Simulation summary

| crystal | symmetry | system | experimental value | functional | remark | result |
|---|---|---|---|---|---|---|
| hexagonal yttrium selenide fluoride (YSeF) | P63/mmc, no. 194 | (11-20) face, t_film = 5.9 Å | - | rev-vdW-DF2 | - | ionization energy 6.11 eV |
| tetragonal hafnium diantimonide (HfSb2) | P4/nmm, no. 129 | Ta_Hf defect, 1-in-8 replacement | - | r²SCAN | - | density of states within about 0.4 eV of the Fermi level 0.326 states/eV per atom |
| rhombohedral FeMnNi2 | R3m, no. 160 | (11-20) face, t_film = 6.1 Å | - | PBEsol | doubtful | work function 4.34 eV |
| rhombohedral CuGePS | R3m, no. 160 | Sn_Ge defect, 1-in-13 replacement | - | rev-vdW-DF2 | - | density of states within about 0.4 eV of the Fermi level 0.146 states/eV per atom |
| rhombohedral C4HfMoZr2 | R3m, no. 160 | W_Mo defect, 1-in-4 replacement | - | r²SCAN | doubtful: the cells may differ in a second way, such as a distortion that only some of them made, so their differences needn't come from the stated change | substitution energy -0.11 eV |
| ScNi4Ga | F-43m | Co substituting for Ni, 1 in 16 | - | PBEsol | - | substitution energy 0.36 eV |
| tetragonal AlHf2 | I4/mcm, no. 140 | (1 0 0) face, t_film = 16.9 Å | - | HSE06 | - | density of states within about 0.2 eV of the Fermi level 0.598 states/eV per atom |
| tetragonal Pt14VZn | P4/mmm, no. 123 | Au_Pt defect (site 1 of 5), 1-in-28 replacement | - | r²SCAN | - | lattice constant a 5.523 Å; lattice constant c 7.885 Å; mean distance from the doped site to its 12 nearest neighbours 2.819 Å; change in volume per atom 0.380 % |
| L10 FeNi | P4/mmm, no. 123 | (1 1 0) face, t_film = 5.2 Å | - | mBEEF | - | work function 4.68 eV |
| trigonal Se4Ta2Te2W | P3m1, no. 156 | neutral Va_Te defect (site 2 of 2), 36-atom simulation cell | - | r2SCAN+rVV10 | - | mean outward shift of the defect site's first shell of neighbours -0.249 Å; largest shift of a host atom 0.294 Å |
| orthorhombic AgPd2Y5 | Fmmm, no. 69 | neutral Va_Ag defect, 32-atom simulation cell | - | HISS | - | density of states within about 0.4 eV of the Fermi level 0.793 states/eV per atom |
| orthorhombic AlB2P3 | Pmm2, no. 25 | - | - | HSE06 | - | computed widest gap near the Fermi level 1.193 eV; computed gap between filled and empty levels 1.193 eV |
| Hf8C2N3 | C2/m | neutral N vacancy (site 1 of 2), 26-atom cell, from the pure elements | - | r²SCAN | doubtful | formation energy 3.53 eV |
| monoclinic Be2MgSe3 | Cc, no. 9 | (0 1 0) face, t_film = 17.3 Å | - | PBEsol | - | computed smallest direct gap 2.686 eV |
| orthorhombic AsCaMgSbSr | Cmc21, no. 36 | (1 1 0) face, t_film = 8.7 Å | - | PBEsol+D3 | - | ionization energy 3.16 eV |
| tetragonal Co2HfSi2 | I4/mmm, no. 139 | La_Hf defect, 1-in-5 replacement | - | SevenNet-l3i5 (machine-learned potential) | - | substitution energy 0.63 eV |
| Pt2SSe2Te | P21 | sheet, 2 layers | - | rVV10 | - | cleavage energy 0.50 J/m2 |
| rhombohedral LiSe2V | R3m, no. 160 | (11-20) face, t_film = 10.1 Å | - | LDA | doubtful: it includes the strain energy of another functional's geometry | surface energy 1.05 J/m2 |
| In4GaAs5 | R3m | (11-20) surface, 8.5 Å film | In0.8Ga0.2As (alloy, zinc blende, F-43m): band gap 0.52 eV (film, 300 K, photoluminescence) | HSE06 | - | computed band gap 1.53 eV |
| Mg3Y3Cu2Ga | P-62m | (10-10) surface, 12.9 Å film | - | r²SCAN | - | density of states within about 0.2 eV of the Fermi level 0.689 states/eV per atom |
| monoclinic Li5NbO5 | C2/c, no. 15 | neutral Va_Li defect (site 1 of 3), 44-atom cell, chemical potentials of the pure elements | - | PBEsol | - | formation energy 4.56 eV |
| monoclinic Cs2NaO4V | P21/m, no. 11 | (0 1 0) face, t_film = 15.3 Å | - | r2SCAN+D3(BJ) | doubtful: it includes the strain energy of another functional's geometry | surface energy 0.49 J/m2 |
| tetragonal Al5PtRh4 | P4/mmm, no. 123 | (1 1 0) face, t_film = 8.3 Å | - | HSE06 | - | density of states within about 0.2 eV of the Fermi level 0.284 states/eV per atom |
| orthorhombic AlHf5Zn2 | Fmmm, no. 69 | - | - | LDA | - | density of states within about 0.4 eV of the Fermi level 0.810 states/eV per atom |